First-principles data

r2SCAN+U predicts that 2H-AgFeO2 has a total magnetic moment per atom of 0.00 μB/atom.
r2SCAN+U gives Lu2V2O7 (P1) a total magnetic moment per atom of 0.18 μB/atom. Experimentally, Lu2V2O7 (Fd-3m) has a net moment of 0.176 μB/atom (at 5 K, by magnetisation measurements, on a polycrystal).
DFT (r2SCAN) predicts that Ce2Ti2O5S2 (I4/mmm) has a total magnetic moment per atom of 0.17 μB/atom.
r2SCAN+U predicts that NiRuF6 (R-3) has a total magnetic moment per atom of 0.00 μB/atom.
r2SCAN+rVV10 predicts that K2MnSe2 (Ibam) has a total magnetic moment per atom of 0.00 μB/atom.
DFT (r2SCAN) predicts that EuVO4 (I41/amd) has a total magnetic moment per atom of 1.00 μB/atom.
r2SCAN+U+rVV10 predicts that Tl2Ni(H2P2O7)2·2H2O (P-1) has a total magnetic moment per atom of 0.06 μB/atom.
r2SCAN+U predicts that FeTi2O2(PO4)2 (P21/c) has a total magnetic moment per atom of 0.27 μB/atom.
r2SCAN+U predicts that ZnW2O6 (Cc) has a total magnetic moment per atom of 0.11 μB/atom.
r2SCAN+U predicts that SrVO3 (I4/mcm) has a total magnetic moment per atom of 0.00 μB/atom.
DFT (r2SCAN) gives BaMn2P2 (I4/mmm) a total magnetic moment per atom of 0.00 μB/atom.
DFT (r2SCAN) gives BaRuO3 (P3m1) a total magnetic moment per atom of 0.00 μB/atom. When BaRuO3 (3C cubic perovskite, Pm-3m) is measured, the saturation moment per atom is 0.16 μB.
DFT (r2SCAN) gives CuV3O8 (P-1) a total magnetic moment per atom of 0.00 μB/atom.
DFT (r2SCAN) gives orthorhombic perovskite GdGaO3 a total magnetic moment per atom of 0.00 μB/atom.
DFT (r2SCAN) predicts that SrGd2O4 (Fd-3m) has a total magnetic moment per atom of 0.00 μB/atom.
r2SCAN+U gives VMoO5 (Cm) a total magnetic moment per atom of 0.00 μB/atom.
DFT (r2SCAN) predicts that Ba7CaIr2O12 (R32) has a total magnetic moment per atom of 0.09 μB/atom.
DFT (r2SCAN) gives Ca5Ga2N4 (Cmce) a total magnetic moment per atom of 0.06 μB/atom.
DFT (r2SCAN) gives CeMo6S8 (R-3) a total magnetic moment per atom of 0.00 μB/atom.
r2SCAN+U+rVV10 predicts that Cs3Fe2Cl9 (P-3m1) has a total magnetic moment per atom of 0.00 μB/atom.
DFT (r2SCAN) gives Ca4GdO(BO3)3 (Cm) a total magnetic moment per atom of 0.00 μB/atom.
r2SCAN+U predicts that Ba3Mo2O8 (C2) has a total magnetic moment per atom of 0.00 μB/atom.
r2SCAN+rVV10 gives MnSbS2Br (C2/m) a total magnetic moment per atom of 0.00 μB/atom.
DFT (r2SCAN) gives BaGd2PtO5 (P4/mbm) a total magnetic moment per atom of 0.00 μB/atom.
DFT (r2SCAN) gives Cr23C6 (Fm-3m) a total magnetic moment per atom of 0.06 μB/atom.
r2SCAN+rVV10 gives Y2C electride (R-3m) a total magnetic moment per atom of 0.10 μB/atom.
DFT (r2SCAN) predicts that Cu2Cr3TiS8 (R-3m) has a total magnetic moment per atom of 0.58 μB/atom.
DFT (r2SCAN) gives RuO2 (P42/mnm) a total magnetic moment per atom of 0.00 μB/atom.
r2SCAN+U gives tavorite-type LiCo(SO4)F a total magnetic moment per atom of 0.00 μB/atom.
DFT (r2SCAN) predicts that MnFe4SiB2 (I4/mcm) has a total magnetic moment per atom of 1.38 μB/atom. Measurements on MnFe4SiB2 (alloy, tetragonal Cr5B3 type, I4/mcm) find a saturation moment per atom of 1.065 μB (5 K, SQUID magnetometry).
DFT (r2SCAN) predicts that ScNi4Au (F-43m) has a total magnetic moment per atom of 0.20 μB/atom.
r2SCAN+U predicts that SnMoF6 (C2/m) has a total magnetic moment per atom of 0.25 μB/atom.